| crystal | space group | system | method | remark | result | experimental value |
|---|---|---|---|---|---|---|
| hexagonal CsMgCl₃ | P6₃/mmc | neutral interstitial Cu atom, supercell size: 30 atoms | HSE06 | - | computed maximum gap around the Fermi energy 3.508 eV; computed E_gap (HOMO-LUMO) 0.812 eV; net spin magnetic moment per cell 1 μ_B; largest local magnetic moment (spin contribution) 0.197 μ_B | undoped CsMgCl3 (P63/mmc): band gap 8.5 eV |
| Ga2AlP3 | P3m1 | neutral P-on-Al antisite (site 2 of 2), 36-atom cell | HSE06@PBE | - | computed maximum gap around the Fermi energy 0.757 eV; computed E_gap (HOMO-LUMO) 0.370 eV | - |
| Ba2 La1 O6 Ta1 | R3̄ | - | r²SCAN | - | computed maximum gap around the Fermi energy 4.222 eV; computed E_gap (HOMO-LUMO) 4.222 eV | - |
| Sb2 Se2 Te1 | - | neutral Se vacancy in a sheet, supercell size: 35 atoms | HSE06@PBE | - | computed maximum gap around the Fermi energy 0.708 eV; computed E_gap (HOMO-LUMO) 0.708 eV | - |
| ordered Mg₂Ge₀.₅Si₀.₅O₄ | Ima2 | Cu dopant on a Mg site (site 1 of 4), 1/8 substitution | LDA | - | computed maximum gap around the Fermi energy 1.484 eV; computed E_gap (HOMO-LUMO) 0.352 eV | - |
| 3C-SiC | - | - | PBE+D2 | - | computed maximum gap around the Fermi energy 1.370 eV; computed E_gap (HOMO-LUMO) 1.370 eV | band gap 2.3 eV (β, sphalerite, 298 K) |
| hexagonal BaTiO₃ | P6₃/mmc | Ni dopant on a Ti site (site 2 of 2), 1/6 substitution | HSE06 | doubtful | computed maximum gap around the Fermi energy 1.967 eV | undoped BaTiO3 (perovskite, P4mm): band gap 3.3 eV (approximate) |
| soda niter (NaNO₃) | - | - | r²SCAN | - | computed maximum gap around the Fermi energy 3.648 eV; computed E_gap (HOMO-LUMO) 3.648 eV | - |
| Ga2 S2 Te1 | I4₁md | neutral interstitial Li atom, supercell size: 30 atoms | PBEsol | - | computed maximum gap around the Fermi energy 1.771 eV; computed E_gap (HOMO-LUMO) 0.000 eV | - |
| Bi1 O3 Sc1 | R3c | La dopant on a Sc site, 1/6 substitution | r²SCAN | - | computed maximum gap around the Fermi energy 3.127 eV; computed E_gap (HOMO-LUMO) 3.127 eV | - |
| MgZnSn2O6 | R3 | - | PBE+D3 | - | computed maximum gap around the Fermi energy 2.057 eV; computed E_gap (HOMO-LUMO) 2.057 eV | - |
| O1 S1 Zr1 | P2₁3 | N dopant on a S site, 1/8 substitution | WC | - | computed maximum gap around the Fermi energy 1.691 eV; computed E_gap (HOMO-LUMO) 0.122 eV | - |
| anti-Ruddlesden-Popper Ca4Sb2O | I4/mmm | - | HSE06+D3(BJ) | - | computed maximum gap around the Fermi energy 1.627 eV; computed E_gap (HOMO-LUMO) 1.627 eV | - |
| ordered Cd₀.₅Zn₀.₅S₀.₇₅Se₀.₂₅ | P3m1 | neutral Cd vacancy (site 1 of 2), supercell size: 32 atoms | r²SCAN | doubtful: the moment doesn't fit the electron count, so bands are partly filled on this k-mesh | computed maximum gap around the Fermi energy 1.666 eV; computed E_gap (HOMO-LUMO) 0.000 eV | - |
| ordered Si₀.₅Ge₀.₅ | P6̄m2 | +0.8% biaxial strain in the (0001) plane | r²SCANh | - | computed maximum gap around the Fermi energy 1.022 eV; computed E_gap (HOMO-LUMO) 1.022 eV | Si0.5Ge0.5 (alloy, amorphous): optical gap 1.45 eV (film, hydrogenated a-Si,Ge:H, about 50 at.% Ge, glow discharge, Tauc plot) |
| ordered Zr₀.₂₅Ti₀.₇₅O₂ | C222 | Ta dopant on a Ti site (site 1 of 2), 1/9 substitution | PBEsol | - | computed maximum gap around the Fermi energy 2.392 eV; computed E_gap (HOMO-LUMO) 0.000 eV | - |
| Ge3 N4 | I4̄3d | - | B3LYP | - | computed maximum gap around the Fermi energy 3.834 eV; computed E_gap (HOMO-LUMO) 3.834 eV | - |
| 6H-ZnS | P63mc | neutral S vacancy (site 3 of 3), 36-atom cell | PBEsol | - | computed maximum gap around the Fermi energy 2.016 eV; computed E_gap (HOMO-LUMO) 2.016 eV | undoped ZnS (6H, P63mc): band gap 3.84 eV |
| Al5P4As | I-4 | neutral Al-on-As antisite, 40-atom cell | HSE06@PBE | doubtful | computed maximum gap around the Fermi energy 0.684 eV | - |
| Al1 Ga2 N2 P1 | Cm | neutral P-on-Al antisite (3-fold site), supercell size: 24 atoms | HSE06 | - | computed maximum gap around the Fermi energy 0.417 eV; computed E_gap (HOMO-LUMO) 0.417 eV | - |
| Fe1 I1 P1 | Pmn2₁ | - | PBEsol | - | computed maximum gap around the Fermi energy 0.339 eV; computed E_gap (HOMO-LUMO) 0.339 eV | - |
| cubic La2O3 | Ia-3 | - | r²SCAN | - | computed maximum gap around the Fermi energy 3.880 eV; computed E_gap (HOMO-LUMO) 3.880 eV | La2O3 (C-form, Ia-3): optical gap 5.6 eV (film, onset of strong absorption, UV absorption edge) |
| Zn6SSe5 | P3m1 | neutral Se vacancy (site 2 of 5), 36-atom cell | HSE06@PBE | - | computed maximum gap around the Fermi energy 2.353 eV; computed E_gap (HOMO-LUMO) 2.353 eV | - |
| ordered In₀.₃₇₅Al₀.₆₂₅N | Pm | - | HSEsol | - | computed maximum gap around the Fermi energy 2.771 eV; computed E_gap (HOMO-LUMO) 2.771 eV | - |
| GeSi7 | Pm | Ga substituting for Ge, 1 in 4 | r²SCAN | - | computed maximum gap around the Fermi energy 0.334 eV; computed E_gap (HOMO-LUMO) 0.000 eV | - |
| ordered Sn₀.₇₅Ge₀.₂₅O₂ | Immm | In dopant on a Sn site (site 1 of 2), 1/6 substitution | HSE06 | doubtful: the moment doesn't fit the electron count, so bands are partly filled on this k-mesh | computed maximum gap around the Fermi energy 2.230 eV; computed E_gap (HOMO-LUMO) 0.000 eV; net spin magnetic moment per cell 0.748 μ_B; largest local magnetic moment (spin contribution) 0.127 μ_B | - |
| BaSrTi2O6 | Amm2 | N substituting for O (site 2 of 4), 8.33% N | PBE | - | computed maximum gap around the Fermi energy 0.970 eV; computed E_gap (HOMO-LUMO) 0.499 eV | Ba0.5Sr0.5TiO3 (alloy, Pm-3m): optical gap 3.96 eV (film) |
| Cl2 Cr1 H12 I1 N4 | C2/m | neutral N-on-Cl antisite, supercell size: 40 atoms | PBEsol | - | computed maximum gap around the Fermi energy 1.748 eV; computed E_gap (HOMO-LUMO) 1.748 eV | - |
| 2H-WSe₂ | P6₃/mmc | - | HSE06 | - | computed maximum gap around the Fermi energy 1.414 eV; computed E_gap (HOMO-LUMO) 1.414 eV | band gap 1.32 eV (layered bulk crystal, scanning tunnelling spectroscopy) |
| W4SSe7 | P3m1 | neutral S-on-W antisite (site 2 of 4), 36-atom cell | GFN1-xTB (tight binding) | - | computed maximum gap around the Fermi energy 0.355 eV; computed E_gap (HOMO-LUMO) 0.028 eV | - |
| Ga1 P1 | R3̄m | - | LDA | - | computed maximum gap around the Fermi energy 0.752 eV; computed E_gap (HOMO-LUMO) 0.752 eV | Ga1 P1 (phase not stated): band gap 2.26 eV (indirect, approximate) |
| Al3 N8 Ta3 | Pm | - | PBE | - | computed maximum gap around the Fermi energy 1.493 eV; computed E_gap (HOMO-LUMO) 1.493 eV | - |